DFT results

Cu1 K1 Te1 (space group No. 187) was studied in HSE, where its theoretical smallest valence-to-conduction band separation at the same k-point equals 1.68 eV.
Within r2SCANh, O6 Sn1 Sr2 Ti1 (space group No. 87) is found to have a theoretical smallest valence-to-conduction band separation at the same k-point of 4.58 eV, a theoretical band-gap energy (incl. SOC) of 4.56 eV, a density of 5.83 g/cm3 and a ΔE vs. competing phases of 7 meV/atom.
Within HSE, Ra1 Se3 Zr1 (space group No. 221) is found to have a theoretical smallest valence-to-conduction band separation at the same k-point of 1.15 eV.
As7 Li1 Rb2 (space group No. 146) was studied in HSEsol, where its theoretical smallest valence-to-conduction band separation at the same k-point equals 1.95 eV, its density equals 3.60 g/cm3 and its ΔE vs. competing phases equals 73 meV/atom.
Bi1 Cl2 Cu1 S1 (space group No. 63) was studied in HSEsol, where its theoretical smallest valence-to-conduction band separation at the same k-point equals 1.69 eV, its density equals 5.88 g/cm3 and its ΔE vs. competing phases equals 3 meV/atom. Experimentally, it has a band gap of 1.44 eV (polycrystal, optical transmission).
Within r2SCAN+U, O2 V1 (space group No. 29) is found to have a theoretical smallest valence-to-conduction band separation at the same k-point of 0.71 eV.
Within PBE0, Hf1 Li1 N1 O1 (space group No. 109) is found to have a theoretical smallest valence-to-conduction band separation at the same k-point of 4.99 eV, a density of 8.14 g/cm3 and a ΔE vs. competing phases of 26 meV/atom.
Within HSE, Be1 Li2 Se2 (space group No. 115) is found to have a theoretical smallest valence-to-conduction band separation at the same k-point of 2.96 eV, a density of 3.53 g/cm3 and a ΔE vs. competing phases of 180 meV/atom.
Within HSE, Hg2 I1 Te1 (space group No. 63) is found to have a theoretical smallest valence-to-conduction band separation at the same k-point of 1.85 eV.
Within r2SCAN+U, K2Cr3F9 (space group P1) is found to have a theoretical smallest valence-to-conduction band separation at the same k-point of 0.28 eV.
zircon-type LuVO4 (space group I41/amd) was studied in GGA-PBE, where its theoretical smallest valence-to-conduction band separation at the same k-point equals 2.90 eV. In experiments on LuVO4 (I41/amd), the band gap is 3.8 eV (single crystal).
Fe1 La1 O6 Te1 (space group No. 149) was studied in r2SCAN+U, where its theoretical smallest valence-to-conduction band separation at the same k-point equals 2.77 eV.